r2SCAN+U gives NbMnBa2O6 (I4/mmm) (remark: Some of its fitted couplings may be false, so none of these values can be relied on) a mean local plus induced spin moment per Mn atom of 4 Bohr magnetons.

r2SCAN+rVV10 predicts that RbCs2Sb2Cl9 (P-3m1) has a Pugh's ratio B/G of 1.93, a speed of sound (longitudinal) of 2.79 km s⁻¹, a transverse acoustic velocity of 1.55 km s⁻¹, a vm of 1.72 km s⁻¹, a Debye temp. of 162 K and a κL,min of 0.33 W/mK.

DFT (r2SCAN) predicts that PaBiSi2O8 (I-4m2) has a ΔE(VB1–VB2) of 1.28 eV.

DFT (r2SCAN) gives GaZn3Cu4Sr2 (P-4m2) a nearest-neighbour Cu–Zn distance of 2.47 angstrom, a nearest-neighbour Cu–Ga distance of 2.50 angstrom and a nearest-neighbour Sr–Cu distance of 3.23 angstrom.

hybrid DFT (HSE06) gives Na3Ca2NpS6 (C2/m) a calculated lowest direct bandgap of 1.99 eV.

DFT (r2SCAN) predicts that Ga6Ac3O14 (P321) has a Bader volume averaged over Ga sites of 8.3 Å³, a Bader volume averaged over Ac sites of 21.9 Å³ and a Bader volume averaged over O sites of 14.3 Å³.

DFT (r2SCAN) predicts that La8CoNiIr2 (Cmmm) has a Vzz at the Co nucleus of -7.99 ×10²¹ V/m², an EFG asymmetry parameter η at the Co site of 0.24, an absolute value of the nuclear quadrupole coupling constant of cobalt of 81.2 MHz, a Co NQR frequency ν_NQR (highest line) of 17.3 MHz, a Vzz at the Ni nucleus of -6.83 ×10²¹ V/m² and an EFG asymmetry parameter η at the Ni site of 0.60.

DFT (r2SCAN) predicts that CuAsSe (P-3m1) has a bulk modulus of 71 GPa.

DFT (r2SCAN) gives Dion–Jacobson Nb2BiCsO7 an elastic constant C11 of 81.0 GPa, an elastic constant C12 of 39.7 GPa, an elastic constant C13 of 38.0 GPa, an elastic constant C22 of 144 GPa, an elastic constant C23 of 33.4 GPa and an elastic constant C33 of 133 GPa.

When Cr2O3 (R-3c) is measured, the shear modulus is 130 GPa (α-alumina structure, polycrystal, 300 K), the Young's modulus is 276 GPa (possibly elevated), the Poisson's ratio is 0.266 (isotropic average of measured elastic constants), the density is 5.22 g/cm³ (hexagonal, 298 K) and the bulk modulus is 234 GPa (eskolaite, single crystal, 298 K, adiabatic). r2SCAN+U gives Cr2O3 (R-3c) a shear elastic modulus of 120 GPa, an E of 308 GPa, a ν of 0.28, a density of 5.20 g/cc, a K of 233 GPa and a universal anisotropy factor AU of 0.34.

r2SCAN+rVV10 predicts that Sc4BiTe3 (Cmmm) has a perceptual lightness L* of 60, a CIE 1976 a* coordinate of 2, a b* (CIELAB color) of -7 and a C*ab of 7.

DFT (r2SCAN) predicts that Nb3ZrC4 (Cmmm) has a nearest-neighbour Nb–C distance of 2.23 angstrom and a nearest-neighbour Zr–C distance of 2.30 angstrom.